DFT results

With PET-OMAD-S (machine-learned potential), we obtain for TiNbS3Se [P3m1] (remark: doubtful: it includes the strain energy of another functional's geometry) an E_f of -1.11 eV atom⁻¹.

Calculations on ScGe2GaTe5 [P3m1] with rev-vdW-DF2 yield an E_f of -0.42 eV atom⁻¹.

Calculations on Zr6C5 [C2/m] with DFT (PBEsol) yield an atomic volume of 13.9 Å³ per atom.

With r2SCAN+rVV10, we obtain for GeBi3SbS7 [P3m1] a calculated band gap E_g of 0.72 eV.

Calculations on In2AlAs3 [Pm] (-2.4% strain applied along the [100] axis) with DFT (PBEsol) yield an energy difference ΔE with respect to the unstrained lattice of 3.836 meV atom⁻¹ and a tension-positive uniaxial stress of -1.917 GPa.

Calculations on Zr3O [P6322] (+0.5% (10-10) biaxial strain) with r2SCAN meta-GGA (remark: doubtful: the average over energy may be far from the value at the Fermi level itself, and can even change the other way) yield a D(E) averaged from about 0.2 eV below to about 0.2 eV above E_F of 0.625 states/eV per atom.

Calculations on Heusler Co2MnGa [Fm-3m] with DFT-LDA yield a net magnetization of 1.01 μ_B/atom. In the lab, it shows a saturation moment per atom of 0.975 μB (L2_1 full Heusler, single crystal, 50 K, vibrating sample magnetometry).

With r2SCAN meta-GGA, we obtain for Ba4PdO6 [R-3c] a directionally averaged hole effective mass (harmonic mean) of 1.380 m_e.

Calculations on InGaO3 [R32] (+3% (10-10) biaxial strain) with DFT (PBEsol) yield a calculated smallest valence-to-conduction band gap at the same k-point of 1.364 eV. When unstrained InGaO3 (β-Ga2O3 type, C2/m) is measured, the band gap is 3.3 eV (approximate).

With PET-OMat-S (machine-learned potential), we obtain for CuAl2-type Zr2Fe an E_f of -0.14 eV atom⁻¹.

With r2SCAN meta-GGA, we obtain for ordered Hg0.5Cd0.5S0.75Se0.25 [P3m1] (-0.5% (11-20) biaxial strain) an atomic volume of 26.5 Å³ per atom.

Calculations on chalcopyrite silver aluminum sulfide with DFT (PBEsol) yield an atomic volume of 20.7 Å³ per atom. As measured, it has a volume of 20.80 Å³/atom (diffraction).

With MACE-MPA-0 (machine-learned potential), we obtain for MnFePt [Fmm2] an E_f of -0.11 eV atom⁻¹.

With MACE-MPA-0 (machine-learned potential), we obtain for MgSiO3 (magnesium metasilicate) [C2/m] (-1.5% (100) biaxial strain) an energy difference ΔE with respect to the unstrained lattice of 4.558 meV atom⁻¹ and a mean in-plane stress σ_∥ (positive = tensile) of -4.621 GPa.

Calculations on Co3NiSi8 [Cmmm] (+1.6% (001) biaxial strain) with DFT (PBEsol) yield a D(E) averaged from about 0.4 eV below to about 0.4 eV above E_F of 0.270 states/eV per atom, an energy difference ΔE with respect to the unstrained lattice of 6.491 meV atom⁻¹ and a mean in-plane stress σ_∥ (positive = tensile) of 4.884 GPa.

Calculations on ReC2 [P63/mmc] with DFT (PBEsol) (remark: doubtful: it includes the strain energy of another functional's geometry) yield an E_f of 1.34 eV atom⁻¹.

With r2SCAN meta-GGA, we obtain for ordered CrW0.5Mo0.5N2 [P3m1] (remark: doubtful: it includes the strain energy of another functional's geometry) an E_f of -0.45 eV atom⁻¹.

Calculations on MnFeNi6 [P4/mmm] with DFT-LDA yield a spin polarisation of the electronic states near the Fermi level of -11.20 % and a largest on-site spin moment of 2.939 μB.

Calculations on ordered RbTa0.5Nb0.5O3 [P4/mmm] with r2SCAN meta-GGA yield a bulk modulus B of 198 GPa.

Calculations on Cs2LiLuCl6 [R-3m] with rSCAN yield a directionally averaged hole effective mass (harmonic mean) of 1.739 m_e.

With SCAN, we obtain for Na2SnMoO6 [R-3] (remark: doubtful: it includes the strain energy of another functional's geometry) an E_f of -2.07 eV atom⁻¹.

Calculations on ordered Mg0.25Cd0.75S0.25Se0.75 [R3m] with MACE-MPA-0 (machine-learned potential) yield an atomic volume of 28.4 Å³ per atom.

With DFT (PBEsol), we obtain for PdAg3 [I4/mmm] (+3% strain applied along the [001] axis) a D(E) averaged from about 0.2 eV below to about 0.2 eV above E_F of 0.305 states/eV per atom and a mean Fermi velocity ⟨v_F⟩ of 9.616 10⁵ m/s.

With HSE03, we obtain for cubic strontium fluoride [Fm-3m] a calculated band gap E_g of 8.83 eV.